Compound	Space group	System	experimental value	Functional	Result
ErHgSn(112̄0) surface	P6₃mc	-	-	r²SCAN	vacuum work function 4.1 eV
YZnAl	P6₃/mmc	-	-	r²SCAN	shear modulus 58 GPa; tensile modulus 138 GPa
CdIn₂PbP₄(1 0 1) surface	I4̄	-	-	r2SCAN+rVV10	surface energy 0.8 J m-2
In2TiSe5	C2/m	(001) surface	-	r²SCAN	E_vac − E_VBM 5.9 eV
MgAl2SiP4	Cm	-	-	r²SCAN	net spin moment 0.0 μ_B/atom
chalcopyrite magnesium silicon arsenide	I4̄2d	-	-	AMSET (on HSE06's bands)	electron mobility in the photodiode 404.5 cm² V⁻¹ s⁻¹; hole drift mobility in the photodiode 345.6 cm² V⁻¹ s⁻¹
yttrium oxyfluoride(1 2 1) surface	P4/n	-	-	r²SCAN	surface energy 0.8 J m-2
PdAl3O6H2	P-3m1	-	-	r²SCAN	K0 209 GPa
Li₂Cu₄GeSi	P4/mmm	-	-	r²SCAN	polarization-dependent reflectance difference (633 nm) 2 points; a* − b* 59
bismuth chromite	P1̄	-	-	r2SCAN+U	shear modulus 44 GPa; tensile modulus 113 GPa
GdTiMoO₆	P2₁/c	-	-	derived from displacements and Berry phases for the dielectric response (r2SCAN+U)	average frequency of the IR-active modes 174 1/cm
Ti₂Cu₂B₃	Cmcm	-	-	r2SCAN, quasi-harmonic to first order	r²SCAN orientation-averaged coefficient of linear thermal expansion at 300 K 8.1 ppm/°C; average linear thermal expansion coefficient from 300 to 1000 K calculated with r2SCAN 9.7 ppm/°C; average Grüneisen parameter at 300 K (r2SCAN) 1.61; isochoric temperature derivative of pressure at 300 K from r2SCAN 4.83 MPa/K
Tl2HgS2	P-1	-	-	HSE06	calculated minimum direct band gap 1.43 eV
Heusler LiPd₂Si	-	spin-orbit: if heavy	electron–phonon coupling constant 0.49 (full Heusler L21, ceramic, by McMillan's formula, heat capacity with McMillan formula)	linear response in r2SCAN	EPC constant λ 0.50
GeSiTe3	R-3	-	-	r2SCAN+D4	mass density 5.51 g/cm3; E_hull (compound itself excluded from the hull) 13 meV atom⁻¹; Fermi-level density of states 0.38 per eV per atom
Cs₂K₅GaAs₂	C2/m	-	-	r²SCAN	mass density 1.96 g/cm3; E_hull (compound itself excluded from the hull) 59 meV atom⁻¹; E_coh 1.77 eV per atom
SrBe₃O₄	P6̄2c	temperature: 300	-	r²SCAN	lattice thermal conductivity along the most conductive direction at 300 K (BTE, r2SCAN) 9.30 W/mK; directionally averaged lattice thermal conductivity κl at 300 K for a monoisotopic composition (Peierls–Boltzmann equation, r2SCAN) 9.20 W/mK; four-phonon (4ph) share of scattering among the phonons responsible for heat transport at 300 K from the Peierls–Boltzmann equation in r2SCAN 7.0 %; phonon mean free path at 50% cumulative lattice thermal conductivity at 300 K (BTE, r2SCAN) 10.1 nm; BTE-calculated LTC along the a axis at 300 K using r2SCAN 9.30 W/mK; b-axis lattice thermal conductivity at 300 K from the Boltzmann transport equation with r2SCAN 9.30 W/mK
CeNI	P4/nmm	-	-	r2SCAN+rVV10	K0 38 GPa
KY₂CCl₂	P6₃/mmc	-	-	r²SCAN	K0 55 GPa
Cs2MgHgBr6	Fm-3m	-	-	r2SCAN+rVV10	mass density 4.97 g/cm3; E_hull (compound itself excluded from the hull) 36 meV atom⁻¹; E_coh 2.81 eV per atom
HgGa₂SiAs₄	I4̄	-	-	r2SCAN+rVV10	net spin moment 0.0 μ_B/atom
Sc2BeSi3	P6/mmm	(20-21) surface	-	r2SCAN+rVV10	surface energy 1.3 J m-2
Tl₂Ga₄Te₉(1 0 0) surface	P4/m	-	-	r²SCAN	surface energy 0.2 J m-2
Na₂GeBrCl₃	Cm	-	-	r2SCAN+rVV10	net spin moment 0.0 μ_B/atom